{"compound": "RbCuVN2", "space_group": "P-4m2", "method": "PBEsol", "atomic volume [Å³/atom]": 15.7}
{"compound": "HfTiMo2CN3", "space_group": "#156", "system": "uniaxial [1-100] strain of +1.2%", "method": "PBE", "atomic volume [Å³/atom]": 10.7}
{"compound": "Rb2PtCl4", "space_group": "#123", "system": "uniaxial [110] strain of +1%", "method": "MACE-MPA-0+D3(BJ) (machine-learned potential)", "atomic volume [Å³/atom]": 32.0}
{"compound": "hexagonal WO3", "space_group": "#191", "method": "SevenNet-0 (machine-learned potential)", "atomic volume [Å³/atom]": 15.7, "observed": "volume = 14.99 Å³/atom (diffraction)"}
{"compound": "Pb3GeTe4", "space_group": "#123", "method": "GFN1-xTB (tight binding)", "atomic volume [Å³/atom]": 28.2}
{"compound": "ordered Al0.5Ga0.5BN2", "space_group": "#38", "system": "uniaxial [001] strain of +2%", "method": "PBEsol", "atomic volume [Å³/atom]": 8.3}
{"compound": "Pb2SnI6", "space_group": "#164", "system": "under biaxial strain of +3% in the (0001) plane", "method": "rVV10", "atomic volume [Å³/atom]": 43.3}
{"compound": "SrZn2N2", "space_group": "P2/m", "system": "+0.8% uniaxial strain along [100]", "method": "rev-vdW-DF2", "atomic volume [Å³/atom]": 15.1}
{"compound": "VReIrPt", "space_group": "#25", "method": "PET-MAD-S 1.6 (machine-learned potential)", "atomic volume [Å³/atom]": 14.1}
{"compound": "YScAlN3", "space_group": "#12", "method": "PBE", "atomic volume [Å³/atom]": 11.7}
{"compound": "Ga4NPSb2", "space_group": "R3m", "system": "at 1 GPa", "method": "PET-MAD-S 1.6 (machine-learned potential)", "atomic volume [Å³/atom]": 21.8}
{"compound": "GeSiCSn", "space_group": "#25", "method": "PBEsol", "atomic volume [Å³/atom]": 17.8}
{"compound": "ordered LiTa0.5Nb0.5O3", "space_group": "#148", "system": "uniaxial [1-100] strain of +2%", "method": "PBEsol", "atomic volume [Å³/atom]": 10.7}
{"compound": "Bi", "space_group": "P63/mmc", "method": "PBE", "atomic volume [Å³/atom]": 31.6, "observed": "Bi (R-3m): volume = 35.07 Å³/atom (78 K, diffraction)"}
{"compound": "HfFe2InSb", "space_group": "#107", "method": "PBE", "atomic volume [Å³/atom]": 19.0}
{"compound": "AlNbO4", "space_group": "P-421m", "method": "PET-OMat-S (machine-learned potential)", "atomic volume [Å³/atom]": 11.1}
{"compound": "orthorhombic Cu2GeSe3", "method": "LDA", "atomic volume [Å³/atom]": 21.1, "observed": "Cu2GeSe3 (Cc): volume = 21.48 Å³/atom (293 K, diffraction)"}
{"compound": "MgInAlO4", "space_group": "#160", "system": "uniaxial [1-100] strain of +2%", "method": "r2SCAN", "atomic volume [Å³/atom]": 11.2}
{"compound": "BaSnS2", "space_group": "#14", "method": "r2SCAN", "atomic volume [Å³/atom]": 29.7, "observed": "volume = 28.57 Å³/atom (diffraction)"}
{"compound": "Ta7TiC8", "space_group": "#47", "system": "under biaxial strain of +0.8% in the (001) plane", "method": "PET-OMat-S (machine-learned potential)", "atomic volume [Å³/atom]": 11.2}
{"compound": "TiTa2NbC4", "space_group": "#8", "system": "under biaxial strain of -3% in the (010) plane", "method": "SevenNet-l3i5 (machine-learned potential)", "atomic volume [Å³/atom]": 10.6}
{"compound": "MgIn2TiN4", "space_group": "P-6m2", "method": "PBEsol", "atomic volume [Å³/atom]": 13.2}
{"compound": "NaZn2Ge2", "space_group": "#139", "system": "uniaxial [001] strain of +1%", "method": "LDA", "atomic volume [Å³/atom]": 18.0}
{"compound": "LiBiV4O12", "space_group": "P-1", "system": "at 10 GPa", "method": "PBEsol", "atomic volume [Å³/atom]": 10.7}
{"compound": "InBi", "space_group": "#216", "system": "under biaxial strain of -1.6% in the (110) plane", "method": "PBE", "atomic volume [Å³/atom]": 39.6, "observed": "unstrained InBi (P4/nmm): volume = 29.88 Å³/atom (diffraction)"}
{"compound": "Cd3In2SiO8", "space_group": "#8", "method": "LDA", "atomic volume [Å³/atom]": 12.7}
{"compound": "HfPtS4", "space_group": "#10", "system": "under biaxial strain of -1.2% in the (100) plane", "method": "rev-vdW-DF2", "atomic volume [Å³/atom]": 20.0}
{"compound": "In3GaP4", "space_group": "P-43m", "method": "revPBE+D3(BJ)", "atomic volume [Å³/atom]": 23.9}
{"compound": "Se", "space_group": "P3121", "method": "RPBE+D3", "remark": "doubtful: it relaxed to a cell whose proportions differ from the given one's by over 8%", "atomic volume [Å³/atom]": 27.8, "observed": "volume = 26.10 Å³/atom (diffraction)"}
{"compound": "cubic double perovskite Cs2AgInI6", "method": "PBEsol", "atomic volume [Å³/atom]": 40.1}
{"compound": "fcc Ag", "method": "GFN1-xTB (tight binding)", "atomic volume [Å³/atom]": 18.9, "observed": "volume = 17.05 Å³/atom (293 K, diffraction)"}
{"compound": "chalcopyrite CdGeAs2", "space_group": "#122", "system": "under biaxial strain of -0.75% in the (001) plane", "method": "MACE-MPA-0 (machine-learned potential)", "atomic volume [Å³/atom]": 26.2}